PtSSe, two-dimensional structure, in-plane εxx = εyy = -0.8% by PBEsol (remark: doubtful) -> ionization energy 5.6 eV
trigonal GaAl5P3As3 (P3m1), +1% biaxial strain parallel to (0001) by PBEsol -> calculated band gap 1.3 eV
CoNiSi2 (Pmc21), at 6 GPa by GFN1-xTB (tight binding) -> volume 12 Å³/atom
γ-TiCu (P4/nmm), uniaxial [100] strain of -0.8% by SevenNet-l3i5 (machine-learned potential) -> volume 14 Å³/atom; vs experiment: unstrained TiCu (P4/nmm): volume 14.22 Å³/atom (diffraction)
tetragonal ordered Si0.5Ge0.25Sn0.25 (P-4m2), +1% biaxial strain parallel to (110) by PBEsol -> energy relative to the unstrained cell 1.724 meV/atom, mean in-plane stress, positive in tension 1.195 GPa
monoclinic InGaAl2Sb4 (Pm) by PBE -> density 4.756 g/cm³, mean distance to the nearest neighbour 2.715 Å, lattice constant a 7.745 Å, lattice constant b 4.477 Å, lattice constant c 7.750 Å, β of the conventional cell 109.5 °
orthorhombic TiSnO4 (Pnc2) by rSCAN (remark: doubtful) -> hole mass (harmonic mean over directions) 2.266 m_e
AlN (F-43m) by LDA -> Poisson's ratio (Hill average) 0.257, Vickers hardness (empirical estimate) 18.61 GPa, longitudinal speed of sound in a polycrystal 10.68 km/s, transverse speed of sound in a polycrystal 6.109 km/s, elastic Debye temperature 928.7 K; vs experiment: AlN (P63mc): Poisson's ratio 0.25 (ceramic, hot-pressed), longitudinal speed of sound 10400 m/s (single crystal, thickness extensional mode), Debye temperature 966 K (single crystal, from elastic constants, average of measured single-crystal elastic constants); AlN (hexagonal, P63mc): Knoop hardness 1230 kgf/mm² (load 1 kgf); AlN (wurtzite, P63mc): transverse speed of sound 6333 m/s
ordered W0.5Mo0.5O3, two-dimensional structure by PBE -> lattice constant a 3.749 Å, lattice constant b 3.785 Å, mean distance to the nearest neighbour 1.811 Å, height between the outermost atoms 6.481 Å, shortest distance from Mo to its first shell of neighbours 1.676 Å, longest distance from Mo to its first shell of neighbours 1.676 Å
fcc Ni by SCAN -> net moment 0.8 μB/atom; vs experiment: saturation moment per atom 0.605 μB
monoclinic HfVNb2N4 (P2/m) by LDA -> density of states within about 0.2 eV of the Fermi level 0.540 states/eV per atom
orthorhombic LuHfNO2 (Pmma) by HSE06@PBE -> calculated band gap 2.1 eV
orthorhombic W2MoO9 (Cmmm), +2.4% biaxial strain parallel to (001) by HSE06@PBE -> calculated band gap 1.8 eV
hexagonal TaNbTiN3 (P-6m2), uniaxial [11-20] strain of +2% by PBE -> lattice constant a 2.971 Å, lattice constant c 16.27 Å, density 9.591 g/cm³, mean distance to the nearest neighbour 2.171 Å, shortest distance from Ta to its first shell of neighbours 2.171 Å, longest distance from Ta to its first shell of neighbours 2.227 Å
B3 ZnO, uniaxial [111] strain of +3%, laterally clamped by PET-OMat-S (machine-learned potential) (remark: without LO-TO splitting) -> top optical phonon 342 cm-1; vs experiment: unstrained ZnO (P63mc): highest zone-centre phonon 551.7 cm⁻¹ (single crystal, 10 K, inelastic neutron scattering)
tetragonal NaBr2F (P4/mmm), pressure: 0.5 GPa by PBE -> volume 24 Å³/atom
cubic MgHgF3 (Pm-3m) by LDA -> calculated band gap 0.0 eV
trigonal AuNiSb2 (P-3m1) by PET-OMat-S (machine-learned potential) -> volume 21 Å³/atom
monoclinic HfPtS4 (P2/m), +1.6% biaxial strain parallel to (001) by optB88-vdW -> volume 21 Å³/atom
rhombohedral In2GaAlO6 (R3) by PBEsol -> volume 11 Å³/atom
hexagonal LiBeAs (P63/mmc) by PBE -> shear modulus (Hill average) 35.46 GPa, Young's modulus (Hill average) 85.70 GPa, elastic constant C11 183.6 GPa, elastic constant C12 49.09 GPa, elastic constant C13 10.61 GPa
hexagonal Nb3Co3Ge2Si (P-6) by PBE -> density of states within about 0.2 eV of the Fermi level 0.860 states/eV per atom, spin polarisation near the Fermi level -18.60 %, largest spin moment on one atom 0.200 μB
HgZnSeTe (P3m1), +3% biaxial strain in the (11-20) plane, other dimensions held by Stillinger-Weber (force field) -> energy relative to the unstrained cell 18.82 meV/atom, mean in-plane stress, positive in tension 3.400 GPa
rhombohedral Sc2InAl2N5 (R-3m) by PBEsol -> elastic Debye temperature 802.3 K
orthorhombic ordered Hf0.5Zr0.5O2 (Pmmn), +2% (001) biaxial strain, out-of-plane dimension fixed by PBEsol -> mean electron mass 0.86 m_e
cubic CuO (Fm-3m) by PBEsol -> density of states within about 0.2 eV of the Fermi level 0.752 states/eV per atom, mean Fermi velocity 4.589 10⁵ m/s
rhombohedral ordered GaP0.6As0.4 (R3m) by MACE-MPA-0 (machine-learned potential) -> bulk modulus 76 GPa
monoclinic WNbMo2 (C2/m), in the TaNbMo2 lattice by PBEsol -> density of states within about 0.2 eV of the Fermi level 0.454 states/eV per atom, mean Fermi velocity 7.278 10⁵ m/s, Drude plasma energy (mean over directions) 7.294 eV, resistivity times mean free path, ρλ (mean over directions) 8.351 10⁻¹⁶ Ω m²
cubic GeTe (Fm-3m) by GW (G0W0 from PBE) (remark: doubtful: the step to a band edge, which was taken from another method's bands, may not hold here) -> calculated band gap 0.3 eV; vs experiment: GeTe (amorphous): optical gap 0.7 eV (298 K, Tauc extrapolation, optical absorption)
CdHgSTe (P3m1) by PBE -> shear modulus (Hill average) 12.28 GPa, Young's modulus (Hill average) 33.38 GPa, elastic constant C11 55.29 GPa, elastic constant C12 33.04 GPa, elastic constant C13 27.34 GPa, elastic constant C33 72.03 GPa
hexagonal LuAuGe (P63mc), uniaxial [0001] strain of +1% by MACE-MPA-0 (machine-learned potential) -> energy relative to the unstrained cell 0.433 meV/atom, uniaxial stress, positive in tension 0.694 GPa
cubic Ba2HfZrO6 (Fm-3m), +1% biaxial strain parallel to (001) by HSE06@PBE -> calculated smallest direct gap 5.107 eV